Calculated properties

crystal & space group & case & theory & remark & result & experimental value \\
\hline
CuSe$_2$NbO$_7$ & No. 63 & - & LDA & - & harmonic average of the effective mass of holes over crystal directions 2.415 mₑ & - \\
10H-SiC & No. 156 & under uniaxial strain of +1.2% in the [1-100] direction & HSE06@PBE & - & calculated smallest valence-to-conduction band gap at the same k-point 4.119 eV & unstrained SiC (3C, F-43m): smallest direct gap 6.0 eV (298 K) \\
CsGeI$_3$ & No. 160 & - & HSE06@PBE & - & calculated VBM–CBM gap 1.04 eV & band gap 1.74 eV (300 K, band-edge photoluminescence peak) \\
CrO$_2$ & No. 102 & - & GGA-PBE & not the ground state & volume 9.6 Å3/atom & CrO2 (P42/mnm): volume 9.50 Å³/atom (diffraction) \\
zinc-blende SiSn & - & - & GGA-PBE & - & crystallographic density D$_x$ 4.363 g cm⁻³; mean NN distance 2.628 angstrom; length of lattice vector a 6.068 angstrom; smallest separation between any tin atom and another atom 2.628 angstrom & - \\
NbCl5 & I4/m & - & PET-OMat-S (machine-learned potential) & doubtful: it includes the strain energy of another functional's geometry & enthalpy of formation -1.35 eV per atom & NbCl5 (monoclinic, C2/m): formation enthalpy -797.5 kJ/mol (298 K) \\
B2 MgLi & No. 221 & - & revPBE & without LO-TO splitting & highest-frequency Γ mode without LO–TO splitting 312 1/cm & - \\
LaLuAl2O6 & Pmma & -2.4% biaxial strain in the (010) plane & PBE+D3(BJ) & - & conduction-band effective mass 0.65 mₑ & - \\
ordered Ba$_{0.5}$Ca$_{0.5}$NbO$_3$ & P4/mmm, #123 & (110) biaxial strain, ε$_∥$ = +1.5%, ε$_⊥$ = 0 & GGA-PBEsol & - & mean density of states in a window of roughly ±0.2 eV centred on E$_F$ 0.258 states/eV per atom; E$_{strain}$ 6.914 meV/atom; half-trace of the in-plane stress tensor (compression negative) 5.878 GPa & - \\
TiZrPb$_2$O$_6$ & No. 87 & - & LDA+U & - & volume 12.8 Å3/atom & - \\
Co$_3$IrSi$_4$ & No. 146 & - & r²SCAN & doubtful: it includes the strain energy of another functional's geometry & enthalpy of formation -0.50 eV per atom & - \\
MoW$_3$S$_8$ & No. 187 & +1.5% equibiaxial strain in (0001) & GFN1-xTB (tight binding) & - & conduction-band effective mass 0.82 mₑ & - \\